Simulation summary

With rev-vdW-DF2, we obtain for GeHf2 (I4/mcm) (+4.5% uniaxial strain along [100], other dimensions held) a calculated E_gap of 0.00 eV. In the lab, unstrained GeHf2 (I4/mcm) shows a band gap of 0 eV (metallic, no gap).
Calculations on As4Ca4HgZn3 (P1) with HISS yield a calculated E_gap of 1.05 eV.
With hybrid DFT (HSE06), we obtain for strontium plumbate (R-3) a calculated E_gap of 2.86 eV. When SrPbO3 (Pnma) is measured, the band gap is 1.76 eV (optical).
With hybrid DFT (HSE06), we obtain for Al5CuRh4 (P-6m2) a calculated E_gap of 0.00 eV.
Calculations on tin carbide (P6_3mc) with GLLB-SC yield a calculated E_gap of 1.24 eV.
Calculations on α-tin(II) sulfide (-3.6% biaxial strain in the (010) plane) with LAK yield a calculated E_gap of 1.38 eV. As measured, unstrained SnS (orthorhombic, Pnma) has a band gap of 1.08 eV.
With hybrid DFT (HSE06), we obtain for Cd4SeTe3 (Pm) (-1% biaxial strain in the (001) plane) a calculated E_gap of 1.30 eV.
With hybrid DFT (HSE06), we obtain for Cu4NiSn (F-43m) a calculated E_gap of 0.00 eV.
Calculations on AgCuSe4Y2 (Cm) with DD-r2SCANH yield a calculated E_gap of 2.50 eV.
Calculations on H2NNa (P-42_1m) (-1.5% biaxial strain in the (001) plane) with rSCAN yield a calculated E_gap of 3.07 eV.
Calculations on Cl8HfZr3 (R3m) with r2SCAN+rVV10 yield a calculated E_gap of 1.04 eV.
Calculations on Br6Cs2KMo (Fm-3m) with hybrid DFT (HSE06) yield a calculated E_gap of 3.37 eV.
Calculations on YCdIn2 (C2/m) with hybrid DFT (HSE06) yield a calculated E_gap of 0.00 eV.
With DFT (PBEsol), we obtain for B2CaTe4 (Cccm) a calculated E_gap of 0.00 eV.
With PBEsol+D3, we obtain for rock-salt magnesium selenide (Fm-3m) (-3% uniaxial strain along [111], other dimensions held) a calculated E_gap of 1.64 eV. Experiment gives unstrained MgSe (zinc blende, F-43m) a band gap of 4.05 eV (300 K).
With DFT (LDA), we obtain for PtZn (Pm-3m) a calculated E_gap of 0.00 eV.
With HSE03+SOC, we obtain for GaLaZn (Imm2) a calculated E_gap of 0.00 eV.
Calculations on Pb5Se4Te (R-3m) (+2% biaxial strain in the (0001) plane) with r2SCAN+rVV10 yield a calculated E_gap of 0.45 eV.
With hybrid DFT (HSE06), we obtain for Al2GaInN2Sb2 (Pm) a calculated E_gap of 0.00 eV.
With hybrid DFT (HSE06), we obtain for AlCu2Ga2 (P-3m1) a calculated E_gap of 0.00 eV.
Calculations on AlAsInP (P-4m2) with hybrid DFT (HSE06) yield a calculated E_gap of 1.95 eV.
With DFT (LDA), we obtain for MgHg3O4 (Cmmm) a calculated E_gap of 0.00 eV.
Calculations on orthorhombic Ag3Sn (+1.5% uniaxial strain along [010]) with HISS yield a calculated E_gap of 0.00 eV. When unstrained Ag3Sn (Pmmn) is measured, the band gap is 0 eV (a metal, no gap).
With DFT (LDA), we obtain for O8TiV2Zr (P1) a calculated E_gap of 0.00 eV.
With DFT (r2SCAN), we obtain for CrMn2Mo3V6 (Cmmm) a calculated E_gap of 0.00 eV.
With DFT (LDA), we obtain for KLaSeTe (R3m) a calculated E_gap of 1.56 eV.
Calculations on vanadium(V) oxide (P-1) (+2% uniaxial strain along [100], other dimensions held) with HSE06+D3(BJ) yield a calculated E_gap of 3.59 eV. Measurements on unstrained V2O5 (Pmmn) find a band gap of 2.3 eV.
Calculations on Br6CsIrKRb (F-43m) with rev-vdW-DF2 yield a calculated E_gap of 1.45 eV.
Calculations on AsCaCdSbSr (Cmc2_1) with DD-r2SCANH yield a calculated E_gap of 1.40 eV.
With hybrid DFT (HSE06), we obtain for AgAlSSe (Cc) a calculated E_gap of 2.69 eV.
Calculations on Al5B3Zr4 (P-6m2) with TM yield a calculated E_gap of 0.00 eV.
Calculations on BiIn4N2P (P3m1) with hybrid DFT (HSE06) yield a calculated E_gap of 0.00 eV.